PBEsol+D3(BJ) predicts that Ba2BiSbO6 (space group R-3) has an average volume per atom of 15.6 A^3/atom. Measurements on Ba2BiSbO6 (R-3) find a volume of 15.66 Å³/atom (diffraction).
PBEsol predicts that FrPtClF5 (space group Cm) (remark: doubtful) has an average volume per atom of 21.1 A^3/atom.
r²SCAN+rVV10 predicts that ScGeSbTe4 (space group R3m) has an average volume per atom of 30.1 A^3/atom.
HSE06+D3 predicts that BF2 (space group P21/c) (at 1 GPa) has an average volume per atom of 12.6 A^3/atom. As measured, BF2 (P21/c) at ambient pressure has a volume of 14.07 Å³/atom (diffraction).
rVV10 gives PbCdSe2 (space group P3m1) an average volume per atom of 29.6 A^3/atom.
GFN1-xTB (tight binding) gives In2Ga3AlN6 (space group P3m1) an average volume per atom of 14.2 A^3/atom.
PBEsol predicts that NiCuSb2 (space group P-3m1) has an average volume per atom of 17.9 A^3/atom. Measurements on it find a volume of 18.26 Å³/atom (diffraction).
PBEsol predicts that B4PAs2Sb (space group Pmm2) has an average volume per atom of 14.0 A^3/atom.
HSE06+D3(BJ) gives In5N4 (space group R-3m) an average volume per atom of 13.5 A^3/atom.
AM05 predicts that rocksalt MgO has an average volume per atom of 9.4 A^3/atom. In experiments on it, the volume is 9.34 Å³/atom (300 K, diffraction).
HISS predicts that Cd4Zn3S5Te2 (space group R3m) (+1% biaxial strain in the (0001) plane) has an average volume per atom of 25.4 A^3/atom.
PET-OMat-S (machine-learned potential) predicts that BaMg2Cu2 (space group I4/mmm) (-1.5% uniaxial strain along [001]) has an average volume per atom of 23.8 A^3/atom.
PET-OMat-S (machine-learned potential) predicts that TaMn4Rh (space group F-43m) has an average volume per atom of 12.5 A^3/atom.
PBEsol predicts that Lu2Pt2Al (space group Immm) has an average volume per atom of 19.4 A^3/atom.
HSE06 gives K2MoF5 (space group P4/mmm) (remark: not the ground state; doubtful: two programs disagree under PBEsol) an average volume per atom of 19.6 A^3/atom.
PBEsol+D3 gives K2HOCl (space group P21/m) an average volume per atom of 19.9 A^3/atom.